Computed values

In experiments on Zn3V2O8 (Cmce) at ambient pressure, the band gap is 2.96 eV (powder, UV-vis absorption edge with integrating sphere). We ran OFR2 on trizinc divanadate in #2 (at 10 GPa) and found that its calculated band gap is 2.22 eV.
When InAl4P2Sb3 in R3m (at 4 GPa) is calculated with HISS+SOC, the calculated band gap is 1.20 eV.